DFT results

TaSiC2 (P3m1) by SCAN → atomic volume 12 Å^3/atom
Al6WTi (P4/mmm, #123) by GGA-PBEsol → atomic volume 15 Å^3/atom
ordered Sn0.25Ge0.75C (P3m1, #156) by GGA-PBEsol → atomic volume 13 Å^3/atom
CuPt-ordered In2AsSb (R3m) by GGA-PBE → atomic volume 33 Å^3/atom
In3P2As (Cc), -1% uniaxial strain along [001] by PET-OMat-S+D3(BJ) (machine-learned potential) → atomic volume 26 Å^3/atom
TiS2 (P63/mmc) by GFN1-xTB (tight binding) → atomic volume 17 Å^3/atom; vs observed: TiS2 (C2/m): volume 39.12 Å³/atom (diffraction)
zinc metagermanate (ZnGeO3) (Cm, #8) by MACE-MPA-0 (machine-learned potential) → atomic volume 11 Å^3/atom
ZrSi3O8 (P2/m) by rigid-ion Morse (force field) → atomic volume 9 Å^3/atom
Li4BaN2 (I41/amd), +0.5% biaxial strain in the (110) plane by GGA-PBEsol → atomic volume 15 Å^3/atom
Al3In3N4As2 (P3m1, #156), under biaxial strain of +0.75% in the (0001) plane by GGA-PBEsol → atomic volume 17 Å^3/atom
PbGe (F-43m, #216) by r2SCAN+rVV10 → atomic volume 31 Å^3/atom
nickel (Ni) (Im-3m, #229) by RPBE → atomic volume 11 Å^3/atom; vs observed: Ni (Fm-3m): volume 10.94 Å³/atom (diffraction)
NiCoGeSi (Pmn21, #31) by GGA-PBEsol → atomic volume 12 Å^3/atom
cadmium telluride (CdTe) by GGA-PBE → atomic volume 36 Å^3/atom; vs observed: volume 34.01 Å³/atom (diffraction)
CdSnO2 (P4/nmm), at 1.5 GPa by PET-OMat-S (machine-learned potential) → atomic volume 20 Å^3/atom
dicobalt phosphide (Co2P) (Fm-3m, #225), under biaxial strain of +0.75% in the (001) plane by DFT-LDA → atomic volume 11 Å^3/atom; vs observed: unstrained Co2P (Pnma): volume 10.92 Å³/atom (diffraction)
Al2GaInO6 (R3, #146) by GGA-PBEsol → atomic volume 10 Å^3/atom
SnSi2O6 (C222, #21) by GGA-PBEsol → atomic volume 16 Å^3/atom
Y2Fe3Co5B2 (P6/mmm) by GGA-PBE → atomic volume 13 Å^3/atom
YSc2N3 (C2/m), +1% biaxial strain in the (100) plane by PET-OMat-S (machine-learned potential) → atomic volume 13 Å^3/atom
MoVSi4 (C2/m, #12) by SevenNet-0 (machine-learned potential) → atomic volume 13 Å^3/atom
rock-salt TiN (Fm-3m), -0.5% uniaxial strain along [001] by MEAM (force field) → atomic volume 10 Å^3/atom; vs observed: unstrained TiN (Fm-3m): volume 9.51 Å³/atom (diffraction)
PdRuSi2 (P21/m) by GGA-PBE → atomic volume 14 Å^3/atom
SnAl2SrO6 (R32, #155) by GGA-PBEsol → atomic volume 10 Å^3/atom